Calculated properties

tetragonal MgRh₄Ge₆ (space group I4̄2m), (001) surface plane, 13.6 Å film / optPBE-vdW / vacuum work function: 5.0 eV
monoclinic InGaAlB₂Sb₅ (space group Cm) / PET-MAD-S 1.6 (machine-learned potential) / speed of sound (longitudinal, polycrystalline): 4.536 km s⁻¹ / aggregate shear-wave velocity VS: 2.631 km s⁻¹ / Debye temperature from elastic constants: 296.6 K
tetragonal La₄SnSe₃ (space group I4/mmm), (100) surface plane, 9.2 Å film / r²SCAN (remark: doubtful) / D(E) averaged from about 0.2 eV below to about 0.2 eV above EF: 0.353 states/eV per atom
VSe2 (space group Cmce), sheet, 2 layers / v2-sregTM / total magnetic moment per atom: 0.3 μB per atom
palmierite-type Sr₃V₂O₈, sodium substituting for strontium (10-fold site), 1 in 6 / GGA-PBEsol (remark: doubtful: the moment doesn't fit the electron count, so bands are partly filled on this k-mesh) / calculated largest Eg near the Fermi energy: 3.421 eV / calculated gap between the highest occupied and lowest unoccupied levels: 0.000 eV [measured: undoped Sr3V2O8 (R-3m): band gap 3.45 eV (powder, 295 K, UV-visible diffuse reflectance)]
hcp Co, substitutional arsenic, 1 in 36 / GGA-PBEsol (remark: doubtful) / net μ_spin per cell: 53.97 μ_B
InAu2Sb (space group P4/mmm), (110) surface, 8.4 Å film / GGA-PBEsol (remark: doubtful) / D(E) averaged from about 0.2 eV below to about 0.2 eV above EF: 0.358 states/eV per atom
orthorhombic FeCo₅Ni₁₂ (space group Cmmm), (100) surface plane, 10.4 Å film / r²SCAN / total magnetic moment per atom: 1.1 μB per atom
tetragonal Ni₂AuIn₂ (space group P4/mbm), (100) surface plane, 13.7 Å film / r²SCAN / D(E) averaged from about 0.2 eV below to about 0.2 eV above EF: 0.527 states/eV per atom
monoclinic ZrTiC (space group C2/m) / SOGGA / formation energy: -0.7 eV per atom
orthorhombic WPt₅ (space group Cmmm), (100) surface plane, 3.9 Å film / r²SCAN / surface energy: 2.2 J/m^2
orthorhombic ZrAuAl₂ (space group Cmcm), (001) surface plane, 13.4 Å film / AM05 / vacuum work function: 4.0 eV
tetragonal BaAuAl₂Ge (space group I4mm), (100) surface plane, 6.6 Å film / r2SCAN+SOC / D(E) averaged from about 0.2 eV below to about 0.2 eV above EF: 0.428 states/eV per atom
β-Mn-type Mo₃Al₂C, (001) surface plane, 6.8 Å film / HSE06 / D(E) averaged from about 0.2 eV below to about 0.2 eV above EF: 0.455 states/eV per atom
rhombohedral Fe₄CoGe₂ (space group R3̄m), neutral vacant germanium site, 28-atom cell, from the pure elements / r²SCAN / formation energy E_f: 1.6 eV
trigonal BaLaAu₂Zn₂ (space group P3̄m1), indium substituting for zinc, 1 in 8 / r²SCAN / energy of substitution: -0.1 eV
cubic AuSnSb (space group F4̄3m), bismuth substituting for antimony, 1 in 8 / AM05 / D(E) averaged from about 0.4 eV below to about 0.4 eV above EF: 0.378 states/eV per atom
CdHgMg4S4Se2 (space group Pm) / GGA-PBEsol / calculated band gap Eg: 1.0 eV
tetragonal LaOAt (space group P4/nmm), two-dimensional crystal, 1 layer / HSE06+D3 / calculated minimum direct energy gap: 4.447 eV
trigonal Sc₃RhCu₂ (space group P3̄m1), (101̄0) surface plane, 11.8 Å film / vdW-DF3-opt2 (remark: doubtful: it includes the strain energy of another functional's geometry) / surface energy: 1.7 J/m^2
NbW3S6Te2 (space group P3m1), I substituting for S (site 2 of 6), 1 in 18 / r2SCAN+D3(BJ) / unit cell dimension a: 3.304 angstrom / c lattice constant: 25.51 angstrom / average distance from the dopant site to its 3 nearest neighbors: 2.775 angstrom / per-atom volume change ΔV/V0: 1.076 %
rhombohedral Co₃Al₄ (space group R3̄m), (101̄1) surface plane, 3.4 Å film / optB86b-vdW+SOC / D(E) averaged from about 0.2 eV below to about 0.2 eV above EF: 0.865 states/eV per atom / largest atomic spin magnetic moment: 0.806 μ_B / max. abs. orbital moment on a single atom: 0.063 μ_B
triclinic MnBi₂Te₄ (space group P1̄), lead substituting for bismuth (6-fold site), 1 in 8 / r²SCAN (remark: not the ground state) / net μ_spin per cell: 19 μ_B / largest atomic spin magnetic moment: 4.520 μ_B
hexagonal perovskite BaNiO₃, selenium substituting for nickel, 1 in 6 / r²SCAN / unit cell dimension a: 5.665 angstrom / c lattice constant: 4.870 angstrom / average distance from the dopant site to its 6 nearest neighbors: 1.809 angstrom / per-atom volume change ΔV/V0: 2.637 %